## Ba2ZrTiN4 in P4mm, no. 99
r2SCAN results
shear modulus (Hill average): 45.96 GPa
Young's modulus (Hill average): 120.8 GPa
elastic constant C11: 176.4 GPa
elastic constant C12: 121.9 GPa
elastic constant C13: 72.22 GPa

## Fe3Co3Ni in I4mm, no. 107, +1.2% biaxial strain in the (110) plane
EAM (force field) results
volume: 11 Å³ per atom

## HfZr3Mo2Si4 in Amm2, no. 38, +2% biaxial strain in the (001) plane
PBEsol results
density of states within about 0.2 eV of the Fermi level: 0.378 states/eV per atom
energy relative to the unstrained cell: 13.62 meV/atom
mean in-plane stress, positive in tension: 6.297 GPa

## K2CaTa2O7 in I4/mmm
PBEsol results
bulk modulus: 107 GPa

## Y3Sc3RhPbSi in P-6, no. 174, -3.6% biaxial strain in the (0001) plane
HSE06 results
remark: doubtful: the average over energy may be far from the value at the Fermi level itself, and can even change the other way
density of states within about 0.2 eV of the Fermi level: 0.675 states/eV per atom

## ThOF2 in Pmmn
r2SCAN results
volume: 13 Å³ per atom

## tetragonal yttrium oxyfluoride, on the lattice of PuOF
PBEsol+U results
calculated smallest direct gap: 4.832 eV
expt.: unstrained YOF (R-3m): band gap = 7.2 eV (powder)

## Mo2Si in P-62m
LDA results
density of states within about 0.2 eV of the Fermi level: 0.653 states/eV per atom

## Mg2MoInO6 in R3, no. 146, +2% biaxial strain in the (0001) plane
PBEsol+U results
net magnetic moment: 0.1 μB per atom

## Nb4ZnAlC2 in P-6m2, no. 187
BLYP results
remark: doubtful: it includes the strain energy of another functional's geometry
formation energy: -0.5 eV per atom

## SnSiO4 in F-43m, no. 216
SevenNet-l3i5 (machine-learned potential) results
shear modulus (Hill average): 21.03 GPa
Young's modulus (Hill average): 58.88 GPa
elastic constant C11: 112.9 GPa
elastic constant C12: 91.07 GPa
elastic constant C44: 32.55 GPa
Poisson's ratio (Hill average): 0.400

## Sr4SeTe3 in Cmmm, no. 65, -2.4% uniaxial strain along [100]
HSE06 results
remark: doubtful
mean electron effective mass: 0.34 electron masses

## Pb2AlNbO6 in Fm-3m, +1.2% uniaxial strain along [110]
HSE06 results
volume: 12 Å³ per atom

## ZrTi3Se12 in Cm, +1% uniaxial strain along [100], other dimensions held
r2SCAN+D3(BJ) results
calculated smallest direct gap: 0.409 eV

## PdGeSi in P4/nmm, no. 129
MACE-MPA-0 (machine-learned potential) results
remark: without LO-TO splitting
highest zone-center phonon frequency: 233 cm⁻¹

## Zr3HfCN3 in P4/mmm, no. 123
MACE-MPA-0 (machine-learned potential) results
volume: 12 Å³ per atom